Simulation summary

Experiment gives Ru (P63/mmc) at ambient pressure a volume of 13.57 Å³/atom (diffraction). At the DFT-PBEsol level, hexagonal close-packed Ru (at 6 GPa) shows a volume of 13.1 Å³/atom.
Experiment gives CdO (Fm-3m) a volume of 12.94 Å³/atom (diffraction). According to DFT-PBEsol, CdO [Fm-3m, No. 225] has a volume of 13.0 Å³/atom.
As measured, BAs (F-43m) has a volume of 13.63 Å³/atom (diffraction). According to PET-OMAD-S (machine-learned potential), wurtzite BAs [P63mc] has a volume of 13.7 Å³/atom.
According to PET-OMAD-S (machine-learned potential), half-Heusler MgPtSb has a volume of 20.6 Å³/atom.
When SrS (Fm-3m) is measured, the volume is 27.26 Å³/atom (diffraction). At the DFT-PBEsol level, B1 SrS shows a volume of 26.6 Å³/atom.
When ZrB2 (P6/mmm) is measured, the volume is 10.18 Å³/atom (diffraction). At the DFT-PBE level, AlB2-type ZrB<sub>2</sub> [P6/mmm, No. 191] shows a volume of 10.2 Å³/atom.
At the DFT-PBE level, LiNi<sub>3</sub>H<sub>4</sub> [Pm-3m, No. 221] shows a volume of 6.4 Å³/atom.
According to PET-OMAD-S (machine-learned potential), Hg2SeTe [P-4m2] has a volume of 31.7 Å³/atom.
According to DFT (LDA), Ni<sub>3</sub>PtAl<sub>4</sub> [Im-3m, No. 229] has a volume of 12.2 Å³/atom.
At the DFT-r2SCAN level, HfZr<sub>2</sub>N<sub>3</sub> [I4/mmm, No. 139] shows a volume of 11.9 Å³/atom.
In the lab, unstrained Ag3In (Pm-3m) shows a volume of 17.79 Å³/atom (diffraction). According to MACE-MPA-0 (machine-learned potential), α′-Ag<sub>3</sub>In (-1% biaxial strain in the (001) plane) has a volume of 18.9 Å³/atom.
According to PET-OMAD-S (machine-learned potential), YPt<sub>5</sub> [P6/mmm, No. 191] has a volume of 17.7 Å³/atom.
According to DFT-r2SCAN, Mg<sub>4</sub>Rh<sub>3</sub>Au [Im-3m, No. 229] has a volume of 15.2 Å³/atom.
At the BLYP level, Hf<sub>2</sub>Ge [I4/mcm, No. 140] (+2.4% biaxial strain in the (001) plane) shows a volume of 20.9 Å³/atom.
At the DFT-PBEsol level, AgCu<sub>2</sub>In [P-6m2, No. 187] shows a volume of 17.3 Å³/atom.
At the DFT-r2SCAN level, PbSnS<sub>2</sub> [R-3m, No. 166] shows a volume of 25.6 Å³/atom.